Y4InSe2S in I4/mmm by HSEsol -> computed Eg 0.00 eV
CoPtNi3 in R3m, (11-20) face, slab thickness = 3.9 Å by HSE06 -> computed Eg 0.00 eV
Sr3Mg2 in P4/mmm, (110) face, slab thickness = 11.8 Å by HISS -> computed Eg 0.00 eV
La2CoAg in P21/m, (010) face, slab thickness = 11.1 Å by PBEsol -> computed Eg 0.00 eV
LaY2ScO6 in Cm, (010) surface, 7.4 Å film by r2SCAN -> computed Eg 3.50 eV
BaFeSi3, (100) film, about 8 Å thick (on the ordered crystal's own axes), with Ni for the outermost Fe by r2SCAN -> computed Eg 0.00 eV
CaPtAl, (100) film, about 7 Å thick, with Si for the outermost Al by HISS+SOC -> computed Eg 0.00 eV
1T-HfTe2 in P-3m1, 2D slab, 2-layer-thick film by r2SCAN -> computed Eg 0.00 eV
Ba4LaO5 in I4, (100) face, slab thickness = 12.8 Å by HSEsol -> computed Eg 0.00 eV
LiUN2 in I41/amd by HSE06 (remark: doubtful) -> computed Eg 1.86 eV
Fr2NaFeCl6 in Fm-3m, (110) face, slab thickness = 11.0 Å by r2SCAN -> computed Eg 1.03 eV
BaSrCa4O6 in C2/m by r2SCAN (remark: doubtful) -> computed Eg 3.40 eV
La3Pd2CuAl3 in P-62m, (10-10) face, slab thickness = 6.3 Å by PBEsol -> computed Eg 0.00 eV
La5CoIn in P4/mmm by r2SCAN -> computed Eg 0.00 eV
RbCuC2 in P4/mmm by HSE06 -> computed Eg 3.18 eV
Se2O in C2 by EV93 -> computed Eg 1.15 eV
Ba3V2O8 in R-3m by HSE06 -> computed Eg 5.47 eV [measured: band gap 3.57 eV (powder, UV-vis diffuse reflectance)]
ZnTe in R-3m by rVV10 -> computed Eg 0.44 eV [measured: ZnTe (F-43m): band gap 2.26 eV]
Li2H8AsPC2O6 in P21 by HSE06+D3 -> computed Eg 6.82 eV
LaNiAu2 in Cmcm by HISS -> computed Eg 0.00 eV
Cs4CrSe3S in Cm by PBEsol+DMFT -> computed Eg 0.38 eV
IrNi2Sb6 in P-31m, (11-20) face, slab thickness = 13.3 Å by HSE06 -> computed Eg 0.00 eV
BaSr, (001) film, about 10 Å thick by PBEsol+SOC -> computed Eg 0.00 eV
AlSb in P63/mmc by HSE06 -> computed Eg 0.00 eV [measured: AlSb (F-43m): band gap 1.68 eV (27 K)]
Ti5In in Amm2 by r2SCAN -> computed Eg 0.00 eV
ordered Hf0.25Zr0.75O2 in C222 by LDA -> computed Eg 3.81 eV
CoNbGe2 in P4/nmm, (101) face, slab thickness = 13.5 Å by PBEsol -> computed Eg 0.00 eV
SnGeSeTe in R3m by LAK -> computed Eg 0.63 eV
Sc5Ir4Ga in P4/mmm by SG4 -> computed Eg 0.00 eV
CdS in R3m, (11-20) face, slab thickness = 6.2 Å by LDA -> computed Eg 1.77 eV [measured: bulk CdS (wurtzite, P63mc): band gap 2.42 eV (at Γ)]
RbMoPO5Cl in P4/nmm, (100) surface, 6.5 Å film by r2SCAN -> computed Eg 1.70 eV
Sr2HfS4 in Pbam, (100) face, slab thickness = 14.6 Å by PBEsol -> computed Eg 1.43 eV